Simulation summary

Within r²SCANh, monoclinic PbPTe₃ [P2₁/c] is found to have a calculated direct gap E_g,dir of 1.280 eV.
TaNO [C2/m] (+1.6% biaxial strain in the (001) plane) was studied in PBE0@PBE, where its calculated direct gap E_g,dir equals 4.363 eV. When unstrained TaNO (C2/m) is measured, the smallest direct gap is 2.59 eV (powder, optical).
monoclinic WCr₃O₁₂ [Pm] was studied in vdW-DF, where its calculated direct gap E_g,dir equals 1.330 eV.
Within GW (G0W0 from PBE), trigonal In₂TeSe [P3m1] is found to have a calculated direct gap E_g,dir of 0.525 eV.
Within GW (G0W0 from PBE), tetragonal AlGa₄As₅ [I4̄] is found to have a calculated direct gap E_g,dir of 1.559 eV. When Al0.2Ga0.8As (alloy, F-43m) is measured, the band gap is 1.7 eV (film, host layers of quantum well solar cell).
Within DFT (PBE), monoclinic CdSnGe₂O₇ [C2] (-2.4% biaxial strain in the (001) plane) is found to have a calculated direct gap E_g,dir of 2.273 eV.
half-Heusler LuNiBi [F-43m] (-0.5% biaxial strain in the (001) plane) was studied in HSE06 hybrid DFT, where its calculated direct gap E_g,dir equals 1.032 eV.
Within mBJ, tetragonal Zn₂SSe [P4̄m2] (+1.5% biaxial strain in the (100) plane) is found to have a calculated direct gap E_g,dir of 2.972 eV.
Within DFT (PBEsol), tetragonal RbSnBr₂I [P4/mmm] is found to have a calculated direct gap E_g,dir of 0.294 eV.
trigonal YAl₃Ga₂N₆ [P3m1] was studied in r²SCAN0, where its calculated direct gap E_g,dir equals 3.224 eV.
hexagonal sodium antimonide (+3% uniaxial strain along [1-100]) was studied in DFT (PBEsol), where its calculated direct gap E_g,dir equals 0.349 eV. When Na3Sb (hexagonal, Na3As type, P63/mmc) is measured, the band gap is 1.1 eV (n-type).
rhombohedral ScGaZnO₄ [R3m] (-1.5% uniaxial strain along [11-20]) was studied in DFT (PBE), where its calculated direct gap E_g,dir equals 2.215 eV.
tetragonal ZnCd₃Se₄ [I4̄2m] (-0.8% uniaxial strain along [110]) was studied in PBE+D2, where its calculated direct gap E_g,dir equals 0.668 eV.
Within DFT (PBE), orthorhombic Si₂P₂O [Cmc2₁] is found to have a calculated direct gap E_g,dir of 1.717 eV.
tetragonal gallium phosphate [I4̄] was studied in HSE06@PBE, where its calculated direct gap E_g,dir equals 7.038 eV. Experiment gives GaPO4 (P3121) a band gap of 7.1 eV.
Within HSE06@PBE, LiZnSb [P63mc] (-2.4% uniaxial strain along [010]) is found to have a calculated direct gap E_g,dir of 1.205 eV.